the Cr³⁺ center in Cs2NaInF6 under 3 GPa of external pressure was studied in embedded-cluster CASCI(3,5) on r²SCAN orbitals, where its E(²E_g) equals 1.957 eV, its Franck–Condon excitation energy of the ⁴T_2 state equals 1.737 eV and its hν_em equals 1.380 eV.
Within r2SCAN, Be4NdKP4 (P-3m1, #164) is found to have a crystallographic density D_x of 3.26 g cm⁻³ and a Fermi-level density of states of 0.143 per eV per atom.
TbZrNi2Sb2 (R3m) was studied in r2SCAN, where its crystallographic density D_x equals 8.43 g cm⁻³ and its Fermi-level density of states equals 0.45 per eV per atom.
A (111)-oriented surface of Ni4MgNd (F-43m, #216) was studied in RPBE, where its H adsorption energy (RPBE) equals -0.81 eV, its N adsorption energy (RPBE) equals -0.65 eV and its DFT-RPBE ΔΔE_ads(H − N) equals -0.16 eV.
A (001)-oriented surface of FeB-type titanium monoboride was studied in r2SCAN, where its E_vac − E_F equals 3.52 eV.
NbReO6 (P4) was studied in HSE06, where its computed energy gap equals 2.11 eV.
Within r2SCAN, NiPrGe (P4/nmm, #129) is found to have a crystallographic density D_x of 7.43 g cm⁻³, an energy relative to the most stable decomposition products of 43 meV per atom and a Fermi-level density of states of 0.81 per eV per atom.
BaRh4Al2As2 (I4/mmm) was studied in r2SCAN, where its crystallographic density D_x equals 7.82 g cm⁻³, its atomisation energy per atom equals 5.07 eV atom⁻¹ and its Fermi-level density of states equals 0.33 per eV per atom.
Within r2SCAN, IrThGe2 (Immm, #71) is found to have a net magnetization of 0.00 μB per atom.
ThPbI6 (P21/m, #11) was studied in r²SCAN+rVV10, where its ΔE_f equals -1.16 eV atom⁻¹.
Within r2SCAN, ZnLi2Sb (F-43m, #216) is found to have a net magnetization of 0.00 μB per atom.
Within r2SCAN, BaPaOsIr (Pmmn) is found to have an atomic volume of 26.0 Å^3/atom.
Na3YBr6 (P21/c) was studied in PET-MAD corrected by r²SCAN+rVV10, by classical dynamics (remark: the mean slope of a curved Arrhenius plot), where its activation energy of sodium self-diffusion with 2% vacancies on the sodium sublattice from molecular dynamics with a DFT-corrected interatomic potential equals 0.76 eV.
Within r²SCAN+rVV10, Bi2In2Sr (P63/mmc, #194) is found to have a formation energy of the most stable exchange antisite pair of 1.50 eV.
zabuyelite (lithium carbonate) (C2/c, #15) (ion: Li, by: vacancy) was studied in the learned potential PET-MAD (on structures that it relaxed and DFT didn't), where its MLIP energy barrier for lithium migration via the vacancy mechanism equals 0.23 eV and its Li vacancy migration barrier for 3D diffusion (machine-learning potential) equals 0.35 eV.
WS2, doped with 10^20.23 cm⁻³ Ta, grown at 900 °C with anion share 0.3 and 10^−3.5 bar of hydrogen, annealed at 425 °C was studied in our DFT code (r²SCAN) (remark: hydrogen from H2 or its compound with the anion, whichever gives it the lower chemical potential), where its log10 of the free hole concentration p in cm⁻³ equals 20.23, its acceptor level E_A equals 0.110 eV, its log₁₀ of the solute saturation concentration in cm⁻³ equals 20.69 and its dopant supersaturation equals -0.282 eV.
Within PBE, a (101)-oriented surface of IrTi2 (I4/mmm, #139) is found to have an E_vac − E_F of 3.28 eV.
Within HSE06, cesium metatitanate (Cs2TiO3) (Cmcm, #63) is found to have a computed energy gap of 5.11 eV.
Within PBE, GaZn2Ir (F-43m, #216) is found to have a net magnetization of 0.00 μB per atom.
Within r²SCAN+rVV10, the (0001) surface of LaPdBi (P63/mmc) is found to have a surface energy γ of 1.18 J m⁻².
tetragonal yttrium oxychloride (P4/nmm, #129) was studied in r²SCAN+rVV10, where its ΔE_f equals -3.51 eV atom⁻¹. Experiment gives it a formation enthalpy of -1005 kJ/mol (powder, 298 K, solution calorimetry in 4 N HCl).
A (110)-oriented surface of Au2ScY (Fm-3m, #225) was studied in r²SCAN+rVV10, where its E_vac − E_F equals 3.52 eV.
Within VASP (PBEsol with hybrid band edges), SnS (dopant: Na, doping density: 10^18.8/cm³, growth: 275 °C at anion share 1) (remark: an upper limit) is found to have a log₁₀(compensating charge density/cm⁻³) of 12.
PrCoSi (P4/nmm) was studied in a learned potential, on slabs that it relaxed and DFT didn't, where its weighted surface energy ⟨γ⟩ from the Wulff construction (slabs optimised with an ML potential, not with DFT) equals 1.24 J m⁻², its percentage area of the dominant form in the equilibrium habit, from slabs optimised with a machine-learned interatomic potential and not DFT equals 42 %, its Wulff shape flatness (MLIP-relaxed slabs, no DFT relaxation) equals 1.99, its elongation of the Wulff construction from slabs optimized with a machine learning interatomic potential but not with DFT equals 1 and its equilibrium morphology sphericity (slabs optimised by ML potential, not by DFT) equals 0.86.